Simulation summary

- Li2TaSbO6 (space group R-3): GGA-PBEsol (remark: without LO-TO splitting) highest zone-center phonon 849 cm-1
- ordered Sr0.5Ca0.5O (space group R-3m), P = 2 GPa: CHGNet 0.3.0 (machine-learned potential) (remark: without LO-TO splitting) highest zone-center phonon 422 cm-1
- HfTaTi2Si4 (space group Pmmm): PET-OMat-S (machine-learned potential) (remark: without LO-TO splitting) highest zone-center phonon 378 cm-1
- MoNb2CN2 (space group P3m1): PET-OMAD-S (machine-learned potential) (remark: without LO-TO splitting) highest zone-center phonon 662 cm-1
- ordered Ge0.625Si0.375 (space group P3m1), under uniaxial strain of -2.4% in the [11-20] direction: CHGNet 0.3.0 (machine-learned potential) (remark: without LO-TO splitting) highest zone-center phonon 410 cm-1
- ordered In0.5Ga0.5N (space group P-4m2): GFN1-xTB (tight binding) (remark: without LO-TO splitting) highest zone-center phonon 437 cm-1
- ordered Ta0.5Nb0.5Co3 (space group Fm-3m): MACE-MPA-0 (machine-learned potential) (remark: without LO-TO splitting) highest zone-center phonon 261 cm-1
- KScZr2O6 (space group Pmm2): MACE-MPA-0 (machine-learned potential) (remark: without LO-TO splitting) highest zone-center phonon 748 cm-1
- Lu2NbVO8 (space group I-4): SevenNet-0 (machine-learned potential) (remark: without LO-TO splitting) highest zone-center phonon 779 cm-1
- ordered InP0.8As0.2 (space group Cm): GFN1-xTB (tight binding) (remark: without LO-TO splitting) highest zone-center phonon 345 cm-1
- magnesium iodide (MgI2), sheet, +1.6% in-plane uniaxial strain perpendicular to the shortest lattice vector, other dimensions fixed: MACE-MPA-0 (machine-learned potential) (remark: without LO-TO splitting) highest zone-center phonon 293 cm-1
- ordered NiGe0.25Si0.75 (space group R3): PET-OMat-S (machine-learned potential) (remark: without LO-TO splitting) highest zone-center phonon 358 cm-1
- NaBi2 (space group Fd-3m): PET-OMat-S (machine-learned potential) (remark: without LO-TO splitting) highest zone-center phonon 82 cm-1
- TiNiCoAl (space group P4mm): MACE-MPA-0 (machine-learned potential) (remark: without LO-TO splitting) highest zone-center phonon 358 cm-1
- NiCu2AuSn2 (space group I4mm): PET-OMat-S (machine-learned potential) (remark: without LO-TO splitting) highest zone-center phonon 218 cm-1
- ordered In0.5Ga0.5As0.5Sb0.5 (space group Pmm2), (001)-plane biaxial strain: -1.2%: PET-MAD-S 1.6 (machine-learned potential) (remark: without LO-TO splitting) highest zone-center phonon 229 cm-1
- half-Heusler YNiBi (space group F-43m): BLYP (remark: without LO-TO splitting) highest zone-center phonon 155 cm-1
- ordered ZnS0.25Se0.75 (space group R3m): GGA-PBEsol (remark: without LO-TO splitting) highest zone-center phonon 313 cm-1
- GaInAsBi (space group R3m), using the GaInAsSb cell parameters: GGA-PBE (remark: without LO-TO splitting) highest zone-center phonon 236 cm-1
- ordered Ge0.25Si0.75 (space group P3m1), (10-10)-plane biaxial strain: -1%: GFN1-xTB (tight binding) (remark: without LO-TO splitting) highest zone-center phonon 455 cm-1 [measured: Ge0.25Si0.75 (diamond-type random alloy, Fd-3m): highest zone-centre phonon = 502 cm⁻¹ (film, 300 K, Raman scattering)]
- cubic Li3Bi (space group Fm-3m): r²SCAN (remark: without LO-TO splitting) highest zone-center phonon 315 cm-1
- silicon diselenide (SiSe2) (space group I-42d): GGA-PBE (remark: without LO-TO splitting) highest zone-center phonon 430 cm-1 [measured: SiSe2 (bulk chain structure of edge-sharing tetrahedra, Ibam): highest zone-centre phonon = 515 cm⁻¹ (Raman)]
- In2Ga3As5 (space group I-4m2): GGA-PBEsol (remark: without LO-TO splitting) highest zone-center phonon 260 cm-1 [measured: In0.4Ga0.6As (alloy, F-43m): highest zone-centre phonon = 260 cm⁻¹ (far-infrared reflectivity)]
- 4H-germanium, (0001)-plane biaxial strain: +2%: GGA-PBEsol (remark: without LO-TO splitting) highest zone-center phonon 276 cm-1 [measured: unstrained Ge (diamond, Fd-3m): highest zone-centre phonon = 300.7 cm⁻¹ (single crystal, 298 K, Raman scattering)]